CGa3N3Sn [Pm] | PET-OMat-S (machine-learned potential) (remark: without LO-TO splitting) | top zone-centre optical mode: 703 cm^-1
RuS2 [P42/mnm] | WC (remark: without LO-TO splitting) | top zone-centre optical mode: 489 cm^-1
lithium borocarbide [P-6m2] | r²SCAN (remark: without LO-TO splitting) | top zone-centre optical mode: 1187 cm^-1; vs lab value: LiBC (hexagonal, alternating B-C layers, P63/mmc): highest zone-centre phonon = 1167 cm⁻¹ (single crystal, polarized Raman backscattering)
Ca2PdNiZn intermetallic [Imm2], +1.5% biaxial strain in the (001) plane | PBEsol (remark: without LO-TO splitting) | top zone-centre optical mode: 214 cm^-1